DFT results

| compound | symmetry | system | experiment | method | remark | result |
|---|---|---|---|---|---|---|
| CuY₂Mg₂ | #15 | Cu(Y)×, 30-atom supercell, referenced to the pure elements | - | SG4 | doubtful: it includes the strain energy of another functional's geometry | formation enthalpy 1.18 eV |
| CsRbMg2Bi2 | P4mm | Li substituting for Mg, 1 in 8 | - | HSE06 | doubtful: it includes the strain energy of another functional's geometry | substitutional energy 0.58 eV |
| CaLaNiCu | Amm2 | (010) surface, 3.9 Å film | - | HSE06 | doubtful | mean density of states in a window of roughly ±0.2 eV centred on EF 0.713 states/eV per atom |
| platinum digermanide (PtGe₂) | #58 | (110) surface, 16.9 Å thick layer | - | PBEsol | - | mean density of states in a window of roughly ±0.4 eV centred on EF 0.345 states/eV per atom |
| Ru2CoNiAl4 | P4/mmm | neutral Ru vacancy (site 2 of 2), 32-atom cell | - | r²SCAN | doubtful: the average over energy may be far from the value at the Fermi level itself, and can even change the other way | mean density of states in a window of roughly ±0.4 eV centred on EF 0.298 states/eV per atom |
| tin dioxide (SnO₂) | #164 | two-dimensional (2D) nanosheet, number of layers: 3 | SnO2 (P42/mnm): ionisation energy 8.6 eV | r²SCAN | - | VBM depth below vacuum 8.64 eV |
| Ti₇HfN₈ | #12 | Mo(Ti) (site 4 of 4), 1/21 substitution | - | HSE06 | doubtful: the cells may differ in a second way, such as a distortion that only some of them made, so their differences needn't come from the stated change | substitutional energy 2.98 eV |
| V₃TiC₂P₂ | #156 | - | - | PET-MAD-S 1.6 (machine-learned potential) | - | formation energy from the elements -0.90 eV/atom |
| Al₂Ga₂NP₃ | #160 | Vac(P)× (next to 1 Al and 3 Ga), simulation box of 32 atoms | - | PBEsol | doubtful | net magnetic moment of the simulation cell (spin only) 0.250 μ_B; maximum spin magnetic moment on a single atom 0.025 μ_B |
| Ag₄AuPd(100) surface | #12 | 12.8 Å thick layer | - | HSE06 | doubtful | work function φ 4.12 eV |
| digallium pentatelluride (Ga₂Te₅) | #87 | - | Ga2Te5 (I4/m): smallest direct gap 1.36 eV (film, optical absorption corrected for scattering) | AM05 | - | calculated maximum bandgap in the neighbourhood of the Fermi energy 1.019 eV; calculated energy separation between the highest filled and lowest empty states 1.019 eV |
| Mg₃Ba(110) surface | #225 | 11.0 Å thick layer | - | r²SCAN | - | work function φ 2.40 eV |
| ZnBa₂O₂Cl₂ | #12 | - | - | r²SCAN | - | lattice parameter a 11.62 Å; cell length b 4.164 Å; c 7.863 Å |
| AlLuH₆ | #225 | - | - | r²SCAN | - | volume per atom 13.1 Å³ per atom |
| Pd₉Fe₂Nb | #123 | Fe(Pd)× (site 2 of 4), simulation box of 48 atoms | - | PBEsol | not the ground state | mean density of states in a window of roughly ±0.4 eV centred on EF 0.821 states/eV per atom; spin polarization near the Fermi level -42.24 %; net magnetic moment of the simulation cell (spin only) 37.78 μ_B; maximum spin magnetic moment on a single atom 3.404 μ_B |
| SbVS₄ | #12 | two-dimensional (2D) nanosheet, layer number N = 1 | - | r²SCAN+rVV10 | - | work function φ 6.22 eV |